- ZnTi2N [P63/mmc, hexagonal]: r2SCAN meta-GGA resistivity ρ at 300 K 34.8 μΩ-cm
- stannite Cu2ZnGeS4 [I-42m]: Slack's formula on r2SCAN's elastic constants lattice thermal conductivity at 300 K from the Slack model 4.8 W m⁻¹ K⁻¹
- Ni2LaSi [R-3m, rhombohedral]: r2SCAN meta-GGA average volume per atom 17.4 Å^3/atom; vs experiment: volume = 17.63 Å³/atom (293 K, diffraction)
- BeZn3O4 [I-42m, tetragonal]: r2SCAN meta-GGA max. principal κ_L (300 K, BTE, r2SCAN) 23.68 W m⁻¹ K⁻¹, r2SCAN gain in phonon thermal conductivity at 300 K with all elements monoisotopic 7.66 %
- Nb8K3O10F4 [P4mm, tetragonal]: r2SCAN meta-GGA (remark: the magnetic order is undecided) magnetization M 0.01 μB per atom
- Ga3CuAs2Se2 [P-4m2, tetragonal]: HSE06 with spin-orbit coupling where it matters, over all directions effective mass of electrons 0.09 m0
- VS2Br2 [P-1, triclinic]: Boltzmann equation in r2SCAN+rVV10 relative coherence contribution to the lattice thermal conductivity at 300 K (BTE, r2SCAN) 2.46 %, r2SCAN Boltzmann-equation mean phonon linewidth relative to frequency at 300 K 2.22 %
- BaIBr [Pnma]: full matrix elements in PBEsol, on HSE06's bands full-matrix-element electron mobility 23 cm²/(V s), hole mobility calculated with full matrix elements 7 cm²/(V s)
- (102)-oriented AlBaGeF surface [P4/nmm, tetragonal]: r2SCAN meta-GGA workfunction 3.02 eV
- AuSrO2 [C2/m, monoclinic]: r2SCAN meta-GGA formation energy from the elements -1.69 eV per atom
- AlPd2Ca2 [C2/c, monoclinic]: r2SCAN meta-GGA theoretical density 4.92 g/cm^3, energy relative to competing phases -43 meV per atom, E_coh 3.99 eV per atom, total DOS at the Fermi energy 0.29 per eV per atom
- Zn2SnSiN4 [Pmn21]: r2SCAN meta-GGA rigidity modulus 93 GPa, E 237 GPa